Computed values

Cs7Au5O2 (Immm)
functional: r2SCAN+rVV10
cell volume per atom: 34.1 Å³/atom
experiment: volume = 35.40 Å³/atom (diffraction)

RbAg₂NbS₄ (No. 2)
functional: r2SCAN+rVV10
cell volume per atom: 25.4 Å³/atom

Al2O2ClF (P21/m)
functional: vdW-DF-cx
cell volume per atom: 13.4 Å³/atom

CeRuSi (No. 129)
functional: DFT-PBE
cell volume per atom: 20.0 Å³/atom
experiment: volume = 20.24 Å³/atom (diffraction)

CaPt₂Ge₂ (No. 129)
functional: DFT (r2SCAN)
cell volume per atom: 18.7 Å³/atom

Zr₄MoSiB₂ (No. 140)
functional: DFT (r2SCAN)
cell volume per atom: 16.2 Å³/atom

Mg₂Fe₂O₅ (No. 63)
functional: r2SCAN+U
cell volume per atom: 9.8 Å³/atom

Eu₄Sb₂O (No. 139)
functional: r2SCAN+rVV10
cell volume per atom: 28.0 Å³/atom